Calculated properties

Task: estimate the PBEsol result for Zr2Fe [I4/mcm] (remark: without LO-TO splitting).
Answer: highest zone-center phonon frequency 254 cm-1

Q: What does PBEsol give for fluorite-type strontium chloride (-4.5% axial strain in the [111] direction) (remark: without LO-TO splitting)?
A: The highest zone-center phonon frequency is 188 cm-1.

Q: What does WC give for rock-salt scandium nitride [Fm-3m] ((001) in-plane biaxial strain of +0.75%) (remark: without LO-TO splitting)?
A: The highest zone-center phonon frequency is 321 cm-1.
In the lab, ScN (Fm-3m) shows a highest zone-centre phonon of 340.7 cm⁻¹ (film, spectroscopic ellipsometry).

Q: What does PBEsol give for layered RhLiO2 (+0.8% axial strain in the [11-20] direction) (remark: without LO-TO splitting)?
A: The highest zone-center phonon frequency is 506 cm-1.

Q: What does r²SCAN give for hexagonal close-packed yttrium (remark: without LO-TO splitting)?
A: The highest zone-center phonon frequency is 158 cm-1.

Task: estimate the PET-OMAD-S (machine-learned potential) result for ordered Cd0.5Zn0.5Se [P3m1] (remark: without LO-TO splitting).
Answer: highest zone-center phonon frequency 208 cm-1

Task: estimate the PBEsol result for ScLa3N [Pm-3m] (remark: without LO-TO splitting).
Answer: highest zone-center phonon frequency 257 cm-1

Q: What does PET-OMAD-S (machine-learned potential) give for FeAsS [P21/c] (remark: without LO-TO splitting)?
A: The highest zone-center phonon frequency is 460 cm-1.

Task: estimate the PBEsol result for sodium hydrogen difluoride (NaHF2) [R-3m] (remark: without LO-TO splitting).
Answer: highest zone-center phonon frequency 1710 cm-1
In the lab, it shows a highest zone-centre phonon of 1500 cm⁻¹ (A2u, HF2 asymmetric stretch, broad band, vibrational and neutron spectroscopy).

Task: estimate the PBEsol result for Al2Mo3Ti3 [R32] (remark: without LO-TO splitting).
Answer: highest zone-center phonon frequency 337 cm-1

Task: estimate the non-SCC DFTB (tight binding) result for w-boron nitride (remark: without LO-TO splitting).
Answer: highest zone-center phonon frequency 962 cm-1
Experiment gives BN (hexagonal, AA' stacking, P63/mmc) a highest zone-centre phonon of 1366 cm⁻¹ (Raman spectroscopy).

Q: What does PBEsol give for Cu3SbTe4 [P-43m] (remark: without LO-TO splitting)?
A: The highest zone-center phonon frequency is 168 cm-1.

Q: What does PET-OMat-S (machine-learned potential) give for cadmium metaarsenate (CdAs2O6) [P-31m] (P = 6 GPa) (remark: without LO-TO splitting)?
A: The highest zone-center phonon frequency is 733 cm-1.

Q: What does r²SCAN give for fluorite-type platinum dialuminide (remark: without LO-TO splitting)?
A: The highest zone-center phonon frequency is 297 cm-1.

Q: What does PET-OMAD-S (machine-learned potential) give for WC-type niobium nitride ((11-20) in-plane biaxial strain of +2%) (remark: without LO-TO splitting)?
A: The highest zone-center phonon frequency is 499 cm-1.

Task: estimate the PBEsol result for wurtzite aluminum nitride (remark: without LO-TO splitting).
Answer: highest zone-center phonon frequency 715 cm-1
In experiments on AlN (F-43m), the highest zone-centre phonon is 646 cm⁻¹ (film, infrared spectroscopic ellipsometry).

Task: estimate the PBEsol result for AlB2-type scandium diboride [P6/mmm] (remark: without LO-TO splitting).
Answer: highest zone-center phonon frequency 762 cm-1

Task: estimate the PET-OMAD-S (machine-learned potential) result for ZrTaNb2N4 [P-6m2] (remark: without LO-TO splitting).
Answer: highest zone-center phonon frequency 654 cm-1

Task: estimate the PBEsol result for wurtzite ZnSe [P63mc] (remark: without LO-TO splitting).
Answer: highest zone-center phonon frequency 214 cm-1
When ZnSe (zinc blende, F-43m) is measured, the highest zone-centre phonon is 205 cm⁻¹ (powder, 300 K, Raman scattering).

Q: What does PET-OMAD-S (machine-learned potential) give for xenotime-type lutetium phosphate (P = 6 GPa) (remark: without LO-TO splitting)?
A: The highest zone-center phonon frequency is 1060 cm-1.
Measurements on LuPO4 (I41/amd) at ambient pressure find a highest zone-centre phonon of 1069 cm⁻¹ (single crystal, polarized micro-Raman at room temperature).

Q: What does PBEsol give for CoV3 [Pm-3n] (same cell size and shape as V3Ir) (remark: without LO-TO splitting)?
A: The highest zone-center phonon frequency is 332 cm-1.

Q: What does PBEsol give for fluorite-type Sn2Pt [Fm-3m] (remark: without LO-TO splitting)?
A: The highest zone-center phonon frequency is 144 cm-1.

Q: What does r²SCAN give for hcp magnesium (remark: without LO-TO splitting)?
A: The highest zone-center phonon frequency is 265 cm-1.
In experiments on it, the highest zone-centre phonon is 7.23 THz, or 241 cm⁻¹ (hcp, 290 K, Γ3+ mode, from force-constant fit to measured phonon data).

Q: What does PBEsol give for CuRuTi2 [P4/mmm] (remark: without LO-TO splitting)?
A: The highest zone-center phonon frequency is 321 cm-1.

Q: What does PET-OMAD-S (machine-learned potential) give for YSi2 [P6/mmm] (remark: without LO-TO splitting)?
A: The highest zone-center phonon frequency is 421 cm-1.

Q: What does PBEsol give for hexagonal GaInO3 (-1.6% axial strain in the [0001] direction) (remark: without LO-TO splitting)?
A: The highest zone-center phonon frequency is 668 cm-1.

Q: What does PBEsol give for Cu2AgNi [P4/mmm] (remark: without LO-TO splitting)?
A: The highest zone-center phonon frequency is 247 cm-1.

Task: estimate the PBEsol result for zinc-blende CdTe [F-43m] (+2% biaxial strain in the (001) plane, other dimensions held) (remark: without LO-TO splitting).
Answer: highest zone-center phonon frequency 132 cm-1
In experiments on unstrained CdTe (F-43m), the highest zone-centre phonon is 141 cm⁻¹ (Raman scattering).

Q: What does PBEsol give for δ-hafnium nitride (+1.6% [110] uniaxial strain, lateral dimensions fixed) (remark: without LO-TO splitting)?
A: The highest zone-center phonon frequency is 502 cm-1.

Task: estimate the PBEsol result for rock-salt calcium sulfide [Fm-3m] ((111) in-plane biaxial strain of -0.8%) (remark: without LO-TO splitting).
Answer: highest zone-center phonon frequency 238 cm-1
Measurements on unstrained CaS (Fm-3m) find a highest zone-centre phonon of 229 cm⁻¹ (single crystal, infrared reflection).

Task: estimate the EAM (force field) result for NiCuAl3 [P3m1] (remark: without LO-TO splitting).
Answer: highest zone-center phonon frequency 308 cm-1

Q: What does PBEsol give for HgRb2O2 [I4/mmm] (remark: without LO-TO splitting)?
A: The highest zone-center phonon frequency is 614 cm-1.